First-principles data

| crystal | symmetry | theory | result | observed |
|---|---|---|---|---|
| BiGaCl4 | P-4 | HSE06 | calculated Eg (direct) 2.46 eV; calculated fundamental gap including spin–orbit effects 0.82 eV | - |
| monoclinic Ga2SeS | C2/c, No. 15 | HSE06 | calculated Eg (direct) 1.90 eV; calculated fundamental gap including spin–orbit effects 1.88 eV; volumetric mass density 3.99 g/cm3; decomposition energy (negative if stable) 216 meV/atom | - |
| Cu3Hg2I7 | C2221 | HSE06 | calculated Eg (direct) 1.54 eV | - |
| trigonal (H3O)CdCl2F | P-3m1, No. 164 | HSE06 | calculated Eg (direct) 5.17 eV; calculated fundamental gap including spin–orbit effects 5.04 eV | - |
| monoclinic TeO2 | P2_1/c, No. 14 | HSE06 | calculated Eg (direct) 3.93 eV | TeO2 (alpha-TeO2 (paratellurite), P41212): smallest direct gap = 3.79 eV (powder, diffuse reflectance spectroscopy) |
| K2Si2O5 | P21/c | HSE06 | calculated Eg (direct) 6.01 eV | - |
| Bi2Sn2O7 | P212121 | HSE06 | calculated Eg (direct) 3.77 eV | - |
| In2(CN2)3 | P321 | HSE06 | calculated Eg (direct) 2.89 eV; calculated fundamental gap including spin–orbit effects 2.87 eV | - |
| MgIn2S4 | Imma | HSE06 | calculated Eg (direct) 2.04 eV | - |
| orthorhombic CsCuTe | Cmcm, No. 63 | HSE06 | calculated Eg (direct) 2.83 eV; calculated fundamental gap including spin–orbit effects 2.63 eV | - |
| SrLa2SnF4 | R-3m | HSE06 | calculated Eg (direct) 0.60 eV | - |
| tetragonal GeSi4P5 | P4_2/m, No. 84 | HSE06 | calculated Eg (direct) 1.45 eV | - |
| triclinic K2BiS2 | P-1, No. 2 | HSE06 | calculated Eg (direct) 2.12 eV | - |
| hexagonal Cu3Ta7O19 | P6_3/m, No. 176 | r2SCAN+U | calculated Eg (direct) 2.11 eV | - |
| tetragonal beta-Bi2O3 | - | HSE06 | calculated Eg (direct) 2.66 eV; calculated fundamental gap including spin–orbit effects 2.47 eV | band gap = 2.58 eV (β, tetragonal) |
| Ga4AsP3 | P-43m | HSE06 | calculated Eg (direct) 1.93 eV | - |
| triclinic KLiCuPO4 | P1, No. 1 | HSE06 | calculated Eg (direct) 4.18 eV; volumetric mass density 3.09 g/cm3; decomposition energy (negative if stable) 68 meV/atom | - |
| orthorhombic AgInSeS | I2_12_12_1, No. 24 | HSE06 | calculated Eg (direct) 1.23 eV; calculated fundamental gap including spin–orbit effects 1.21 eV | - |
| BeSiAs2 | Pna21 | HSE06 | calculated Eg (direct) 1.76 eV | - |
| orthorhombic Li2HgSiO4 | Pnma, No. 62 | HSE06 | calculated Eg (direct) 3.42 eV | - |
| orthorhombic Sr2Bi2O7 | Imma, No. 74 | HSE06 | calculated Eg (direct) 1.86 eV; calculated fundamental gap including spin–orbit effects 1.75 eV | - |
| tetragonal MgAs2O4 | P4_2/mbc, No. 135 | HSE06 | calculated Eg (direct) 4.16 eV | - |
| AlPO4-31 | R-3 | HSE06 | calculated Eg (direct) 7.58 eV | - |
| triclinic Bi12AuTa3O28 | P1, No. 1 | HSE06 | calculated Eg (direct) 2.58 eV; calculated fundamental gap including spin–orbit effects 2.43 eV; volumetric mass density 9.21 g/cm3; decomposition energy (negative if stable) 26 meV/atom | - |